Nb2VFe9 [P63mc, no. 186] was studied in GGA-PBE, where its largest on-site spin moment equals 2.700 μB.
Within GGA-PBE, ordered Si0.5Ge0.5 [Pmma, no. 51] (-2% (010) biaxial strain) (remark: without LO-TO splitting) is found to have a highest-frequency Γ mode without LO–TO splitting of 496 cm⁻¹. As measured, Si0.5Ge0.5 (diamond-type random alloy, Fd-3m) has a highest zone-centre phonon of 490 cm⁻¹ (film, 300 K, Raman scattering).
ordered Sc0.5Al0.5N [P4/mmm, no. 123] (external pressure of 3 GPa) was studied in PET-OMat-S (machine-learned potential), where its cell volume per atom equals 10.1 Å^3/atom.
Within GGA-PBEsol, Li2NbBiO6 [R-3, no. 148] is found to have a m_e* of 0.70 m₀.